Simulation summary

sodium hydrogen sulfide (space group C2) by HSEsol => calculated lowest direct bandgap 4.262 eV
BaN2 (space group C2/c) by PET-OMat-S (machine-learned potential) => lowest zone-center optical phonon frequency (negative if imaginary) 77.06 cm⁻¹
MnP-type IrSi (space group Pnma) by DFT (PBEsol) (remark: without LO-TO splitting) => highest-frequency Γ mode without LO–TO splitting 436 cm⁻¹
Ga₃AlPAs₃ (space group Pmm2), +1.5% biaxial strain in the (001) plane by r2SCAN+D4 => energy relative to the unstrained structure 3.899 meV per atom, mean in-plane stress σ∥ (positive = tensile) 1.866 GPa
Cs₂KZrOBr₅ (space group I4mm) by SevenNet-l3i5 (machine-learned potential) => lowest zone-center optical phonon frequency (negative if imaginary) -29.43 cm⁻¹
tungsten digermanide (space group I4/mmm), -0.5% uniaxial strain along [110] by r2SCAN meta-GGA => lattice constant a 3.315 Å, lattice parameter c 8.190 Å, theoretical density 12.14 g/cc, mean NN distance 2.669 Å, d_min(W–first shell) 2.690 Å, distance from W to its farthest first-shell neighbor 2.765 Å [lab value: WGe2 (MoSi2 type, I4/mmm): a = 3.32, c = 8.192 Å (Ge-rich limit of homogeneity range, quenched from 77 kbar synthesis, X-ray powder diffraction); unstrained WGe2 (MoSi2 type, I4/mmm): density 12.1 g/cm³ (X-ray density, Ge-rich limit of homogeneity range, X-ray powder diffraction)]
LaNi₂P₂ (space group I4/mmm), +1% biaxial strain in the (001) plane by DFT (PBEsol) => ρab (phonon-limited, 300 K) 30.68 μΩ cm, c-axis electron-phonon resistivity at 300 K 18.22 μΩ cm, λ 0.389, electron MFP at 300 K 7.422 nm [lab value: unstrained LaNi2P2 (I4/mmm): resistivity 152 μΩ cm (polycrystal, 300 K, four-probe ac)]
InGe2 (space group C2/m) by HSE06 hybrid DFT (remark: doubtful) => mean atomic volume 21.3 Å3/atom
NaKS (space group F-43m) by PET-OMAD-S (machine-learned potential) => lowest zone-center optical phonon frequency (negative if imaginary) 138.2 cm⁻¹
KMg₄Bi₃ (space group P4/mmm) by r2SCAN meta-GGA => electron effective mass m* 0.40 m_e
BaCaO2 (space group P63/mmc) by AM05 => calculated bandgap energy 2.84 eV
Ba₂Rh₂Zn (space group R3̄m) by optB88-vdW (remark: doubtful: it includes the strain energy of another functional's geometry) => formation energy per atom -0.30 eV/atom